{"compound": "GdB6", "space_group": "Pm-3m", "method": "r²SCAN", "lattice constant a [Å]": 4.104, "measured": "a = 4.109 Å (CaB6 type, single crystal, X-ray diffraction)"}
{"compound": "Ba5Ta4O15", "space_group": "P-3m1", "system": "on the r2SCAN structure", "method": "evGW0", "calculated least direct gap [eV]": 5.36}
{"compound": "rock salt europium monosulfide", "method": "DFT-LDA", "spin moment of Eu [μB]": 6.62}
{"compound": "SnGeS3", "space_group": "P21/c, #14", "system": "lattice parameters and atomic positions from r2SCAN+rVV10", "method": "DD-r²SCANH with spin-orbit coupling", "calculated band gap [eV]": 2.40, "measured": "band gap = 2.23 eV"}
{"compound": "CsGdCdSe3", "space_group": "Cmcm", "system": "on the r2SCAN+rVV10 structure", "method": "B3LYP", "calculated band gap [eV]": 3.44, "measured": "band gap = 2.6 eV (single crystal, (010) face)"}
{"compound": "CsLu7S11", "space_group": "Cmce, #64", "method": "BLYP", "lattice constant a [Å]": 15.674, "lattice constant b [Å]": 13.639, "lattice constant c [Å]": 19.185, "measured": "a = 15.228, b = 13.357, c = 18.777 Å (293 K, diffraction, on the paper's own axes)"}
{"compound": "CeNi2Al3", "space_group": "P6/mmm, #191", "method": "GGA-PBE", "energy of formation [eV per atom]": -0.60}
{"compound": "pyrite-type MnSe2", "space_group": "Pa-3", "system": "on the r2SCAN structure", "method": "CAM-B3LYP", "calculated band gap [eV]": 4.42}
{"compound": "cubic nickel monoxide", "method": "optB88-vdW", "bulk modulus [GPa]": 201, "measured": "bulk modulus = 199 GPa (bunsenite, isothermal, XRD compression)"}
{"compound": "Sr3Ga3TaSi2O14", "space_group": "P321", "method": "B3LYP", "remark": "of the electrons alone, at long wavelengths", "refractive index": 1.76, "birefringence": 0.0511}
{"compound": "monoclinic europium(III) phosphate", "method": "rev-vdW-DF2", "energy of formation [eV per atom]": -2.86, "measured": "formation enthalpy = -1870 kJ/mol (powder, 298 K, oxide melt solution calorimetry)"}
{"compound": "C15 LuFe2", "space_group": "Fd-3m", "method": "r²SCAN", "spin moment of Lu [μB]": 0.48}
{"compound": "tetragonal CsAuI3 perovskite", "system": "lattice parameters and atomic positions from r2SCAN+rVV10", "method": "GLLB-SC", "calculated least direct gap [eV]": 0.87, "measured": "band gap = 1.06 eV (powder, optical absorption edge)"}
{"compound": "C14 Laves phase HfMn2", "method": "revPBE", "remark": "in its own antiferromagnetic order", "net moment [μB per atom]": 0.00}
{"compound": "vaesite (nickel disulfide)", "method": "revPBE", "isotropic shear modulus [GPa]": 48.6, "isotropic Young's modulus [GPa]": 122, "isotropic Poisson's ratio": 0.257, "elastic constant C11 [GPa]": 139, "elastic constant C12 [GPa]": 56.3, "elastic constant C13 [GPa]": 56.3}
{"compound": "zabuyelite (lithium carbonate)", "space_group": "C2/c, #15", "method": "r²SCANh", "lattice constant a [Å]": 8.291, "lattice constant b [Å]": 4.959, "lattice constant c [Å]": 6.122, "cell angle β [degrees]": 114.13, "measured": "a = 8.361, b = 4.977, c = 6.196 Å (298 K, neutron powder diffraction, on the paper's own axes)"}
{"compound": "cubic silver(I) molybdate", "method": "HSE", "lattice constant a [Å]": 9.393, "measured": "a = 9.26 Å (spinel)"}
{"compound": "perovskite potassium nickel trifluoride", "space_group": "Pm-3m, #221", "method": "vdW-DF3-opt2", "volume [Å³ per atom]": 12.8}
{"compound": "hcp terbium metal", "space_group": "P63/mmc, #194", "method": "optB86b-vdW", "lattice constant a [Å]": 3.571, "lattice constant c [Å]": 5.598, "measured": "a = 3.601, c = 5.693 Å (α (hcp), 293 K)"}
{"compound": "CaZnOS", "space_group": "P63mc", "method": "BLYP", "lattice constant a [Å]": 3.817, "lattice constant c [Å]": 11.711, "measured": "a = 3.757, c = 11.404 Å"}
{"compound": "witherite (BaCO3)", "space_group": "Pnma", "method": "HSE", "volume [Å³ per atom]": 15.4, "measured": "volume = 15.23 Å³/atom (diffraction)"}
{"compound": "Tl2Hg3S4", "space_group": "C2/c, #15", "method": "GGA-PBE", "remark": "it relaxed far from the starting structure", "volume [Å³ per atom]": 29.6, "measured": "volume = 25.07 Å³/atom (293 K, diffraction)"}
{"compound": "baryte (barium sulfate)", "method": "r²SCAN", "remark": "of the electrons alone, at long wavelengths", "refractive index": 1.65, "birefringence": 0.0147, "measured": "refractive index = 1.64 (pigment), size of the birefringence = 0.012 (barytes, at 589 nm, gamma minus alpha)"}
{"compound": "Lu5Si3", "space_group": "P63/mcm, #193", "method": "optB88-vdW", "volume [Å³ per atom]": 22.4, "measured": "volume = 22.35 Å³/atom (diffraction)"}